Q: What does DFT-r2SCAN give for monoclinic Sc₂Co₄Ga₃ in C2/m?
A: The theoretical electronic band gap is 0.00 eV.

Q: What does DFT-r2SCAN give for cubic Nb₆PtAu in Pm-3?
A: The theoretical electronic band gap is 0.00 eV.

Q: What does DFT-HSE06 give for monoclinic CaVF₅ in P2₁/c?
A: The theoretical electronic band gap is 3.78 eV.

Task: estimate the DFT-HSE06 result for rhombohedral BaZrO₃ in R-3.
Answer: theoretical electronic band gap 5.88 eV
When BaZrO3 (Pm-3m) is measured, the band gap is 5.1 eV (powder, UV-vis diffuse reflectance).